Computed values

Crystal, Symmetry, Case, Method, Remark, Result, observed
Co₆SnGeSi, "P-6, #174", -, MACE-MPA-0 (machine-learned potential), without LO-TO splitting, highest zone-center phonon frequency 362 cm-1, -
AuTe₂I, "Pmma, #51", ε_biax = +1.5% in the (010) plane, PBE+D3(BJ), -, "energy relative to the unstrained cell 2.688 meV/atom; mean in-plane stress, positive in tension 0.932 GPa", -
Sr₂ZrTiO₆, "Pmm2, #25", 8 GPa, DFT (r2SCAN), -, lattice constant a 3.987 Å; lattice constant b 7.904 Å; lattice constant c 4.026 Å; density 5.372 g/cm³; mean distance to the nearest neighbour 2.084 Å; shortest distance from Sr to its first shell of neighbours 2.689 Å, -
Li₃Cu₅O₄, "C2, #5", -, PBEsol+U+D3(BJ), -, mean electron effective mass 1.77 m_e, -
MnCoSe, "F-43m, #216", same cell size and shape as MnCoTe, DFT (PBE), -, density of states within about 0.2 eV of the Fermi level 0.797 states/eV per atom; mean Fermi velocity 2.201 10⁵ m/s; spin polarisation near the Fermi level 94.40 %; largest spin moment on one atom 3.595 μB, -
CsAuSe, "Cmcm, #63", ε_biax = +1.5% in the (001) plane, MACE-MPA-0 (machine-learned potential), -, "energy relative to the unstrained cell 0.953 meV/atom; mean in-plane stress, positive in tension 0.251 GPa", -
MnWSb₂, "P-3m1, #164", -, LAK, "doubtful: the k-mesh, or the interpolation on it, may be too coarse", density of states at the Fermi level 0.349 states/eV per atom; mean Fermi velocity 6.517 10⁵ m/s; spin polarisation near the Fermi level 7.98 %, -
dyscrasite (Ag₃Sb), "Pmm2, #25", -, DFT (PBEsol), -, volume 19 Å³/atom, volume = 18.93 Å³/atom (diffraction)
WPO₄, "I4₁/a, #88", -, DFT (PBEsol), -, formation energy -1.4 eV/atom, -
Ba2BiTaO6, Pmm2, on the lattice of Pb2BiTaO6, PBE0@PBE, -, calculated smallest direct gap 4.004 eV, "Ba2BiTaO6 (R-3): band gap = 3.2 eV (film, 40 nm, optical absorption)"
BeCo₂O₃, "Imm2, #44", -, DFT (PBE), -, longest distance from O to its first shell of neighbours 1.709 Å, -
NbSiC₂, "P6₃mc, #186", -, PET-MAD-S 1.6 (machine-learned potential), -, bulk modulus 196 GPa, -
Hf₂ZrTiO₈, "C222, #21", -, LAK, -, mean electron effective mass 1.01 m_e, -
Pb5S2Se3, C2/m, -, hybrid DFT (HSE06), -, calculated band gap 0.9 eV, -
Ag₂CuSn, "P3m1, #156", 5 GPa, DFT (PBEsol), doubtful, mean Fermi velocity 9.375 10⁵ m/s, -
Al3NPSb, Cm, +0.5% uniaxial strain along [100], DFT (r2SCAN), -, lattice constant a 12.64 Å; lattice constant b 3.695 Å; lattice constant c 5.264 Å; density 3.686 g/cm³; mean distance to the nearest neighbour 2.120 Å; shortest distance from P to its first shell of neighbours 2.350 Å, -
Na₃AlP₂, "C2/c, #15", ε_biax = -1.5% in the (001) plane, HSE06@PBE, -, calculated smallest direct gap 2.478 eV, -
HfZr₂Se₆, "I4/mmm, #139", -, MACE-MPA-0 (machine-learned potential), -, elastic constant C11 82.39 GPa; elastic constant C12 93.86 GPa; elastic constant C13 61.93 GPa; elastic constant C33 113.0 GPa; elastic constant C44 -5.05 GPa, -
corundum-type Cr₂O₃, -, ε_biax = +0.5% in the (0001) plane, DFT (PBEsol), -, "largest spin moment on one atom 2.445 μB; energy relative to the unstrained cell 0.273 meV/atom; mean in-plane stress, positive in tension 1.177 GPa", "unstrained Cr2O3 (corundum, R-3c): ordered moment = 2.76 μB (for Cr, extrapolated to 0 K)"
MgCdZn₂O₄, "Pm, #6", -, DFT (PBE), -, volume 17 Å³/atom, -
TaNb₂N₃, "P-6m2, #187", "ε_[11-20] = -1%, uniaxial", MACE-MPA-0 (machine-learned potential), -, volume 11 Å³/atom, -
CdSnO₃, "C2/m, #12", -, PBE0@PBE, -, calculated smallest direct gap 2.543 eV, CdSnO3 (Pnma): optical gap = 3.0 eV (at an unstated temperature)
RbMnTe₂, "I-4m2, #119", "biaxially strained by +3% in the (001) plane, cell otherwise fixed", DFT (PBEsol), -, "density of states within about 0.2 eV of the Fermi level 0.462 states/eV per atom; mean Fermi velocity 3.573 10⁵ m/s; spin polarisation near the Fermi level 99.99 %; largest spin moment on one atom 3.788 μB; mean in-plane stress, positive in tension 1.461 GPa", -
ZrWMo2N4, P2/m, at 3 GPa, AM05, -, density of states within about 0.2 eV of the Fermi level 0.428 states/eV per atom, -